PBE+D3(BJ) gives a Cd substitutional on In (Cd_{In}) (next to 1 In and 3 S) in GaIn₃Se₃S (P3m1) (8.33% Cd doping) an a of 3.936 Å, a lattice parameter c of 16.13 Å, a mean dopant-site bond length (CN = 4) of 2.598 Å and a ΔV_atom/V_atom of -0.659 %.
DFT-PBE predicts that a (001) slab of TaLuO₄ (P2/c) (10.5 Å thick film) has a mean NN distance of 1.952 Å, a vertical distance between the film's topmost and bottommost nuclei of 9.650 Å and a shortest interatomic distance of 1.838 Å.
Experiment gives Ti2CuS4 (Fd-3m) a volume of 17.89 Å³/atom (293 K, diffraction). DFT (r2SCAN) gives thiospinel Ti₂CuS₄ (Fd3̄m) a volume of 17.7 Å³ per atom.
DFT-PBE predicts that neutral Cu on the Ni site (Cu_{Ni}) in Al₃Cu₂Ni (P2/m) (24-atom supercell) has a mean outward relaxation of the nearest neighbours around the defect of 0.037 Å and a largest host-atom relaxation distance of 0.049 Å.
DFT-PBEsol predicts that In substituting for Sn (next to 1 Au and 5 Cu) in AuCu3Sn4 (Cmce) (6.25% In) has an a of 8.320 Å, a b lattice parameter of 14.52 Å, a lattice parameter c of 5.138 Å, a mean dopant-site bond length (CN = 6) of 2.746 Å and a ΔV_atom/V_atom of -0.319 %.
PBE+D3(BJ) gives SnVSe₄ (P2/m) a volume of 22.3 Å³ per atom.
SCAN gives KNaZn2F6 (Fm-3m) (remark: doubtful) a harmonic mean of the directional hole effective masses of 1.105 m_e.
HSE06@PBE gives the (11-20) surface of GaAlSb2 (R3m) (8.6 Å film) a calculated minimum vertical band gap of 1.572 eV.
DFT-PBE predicts that a (112̄0) slab of Hg₂SeTe (P3m1) (4.6 Å thick film) has a CBM depth below vacuum of 3.90 eV.
DFT-PBE gives a neutral vacant Si site (Va_{Si}) in GeSi₂O₆ (C2) (36-atom supercell, elemental reference states) (remark: doubtful: it includes the strain energy of another functional's geometry) a defect formation energy of 15.54 eV.
MACE-MPA-0+D3(BJ) (machine-learned potential) gives the neutral Hf self-interstitial (Hfᵢ) in HfO₂ (P3̄m1) (O-rich environment, 27 atoms per supercell) a defect formation energy of 9.94 eV.
DFT (r2SCAN) predicts that a (110) slab of L10 AuPd (P4/mmm) (8.0 Å thick film) has a surface formation energy of 1.48 J m⁻².
DFT-PBE predicts that a (100) slab of MnP-type VS (11.7 Å thick film) has a calculated E_gap of 0.00 eV.
PET-OMAD-S (machine-learned potential) predicts that a Te substitutional on Se (Te_{Se}) (site 3 of 4) in Mo₃NbSe₈ (Pmm2) (sublattice concentration 1/16) (remark: doubtful: it includes the strain energy of another functional's geometry) has a substitution energy E_sub of 0.66 eV.
SCAN predicts that a (0001) thin film of BiRb₃ (t ≈ 12 Å, outermost Rb atoms replaced with Cs) has an ionisation energy of 1.94 eV.
DFT-PBEsol gives a neutral O interstitial in L10 NiFe (P4/mmm) (32-atom cell, Ni-rich) a defect formation energy of 0.39 eV.
DFT-PBEsol gives SnZrSr₂O₆ (P4/m) a volume of 13.6 Å³ per atom.
DFT-PBE gives Ga₃InCd₂O₈ (R3̄m) a polycrystalline shear modulus in the Voigt-Reuss-Hill approximation of 52.34 GPa, an isotropic Young's modulus in the Voigt–Reuss–Hill (VRH) scheme of 140.1 GPa, a highest phonon frequency at q = 0 for the cell used in the calculation of 633.3 1/cm and an energy of mixing ΔE_mix (reference states: CdIn₂O₄ and CdGa₂O₄, both in space group Fd3̄m) of 11.21 meV per atom.
DFT-PBE gives the (110) surface of LiCaMg2 (P4/mmm) (10.2 Å film) a surface formation energy of 0.56 J m⁻².
HSE06@PBE gives a (112̄0) slab of LaRbO₂ (R3̄m) (5.6 Å thick film) a CBM depth below vacuum of 1.16 eV.
rev-vdW-DF2 gives a Sb substitutional on Pb (Sb_{Pb}) in HPbOCl (Pnma) (sublattice concentration 1/8) a substitution energy E_sub of 1.91 eV.
DFT (r2SCAN) predicts that a (112̄0) slab of In₂TlP₃ (P3m1) (4.2 Å thick film) has a CBM depth below vacuum of 3.63 eV.
DFT-PBEsol gives a sheet of TaSn3Se8 a N(E) within ~0.4 eV of E_F of 0.287 states/eV per atom.
HSE06@PBE predicts that ZnSnSe₂ (R3m) has a calculated minimum vertical band gap of 0.873 eV.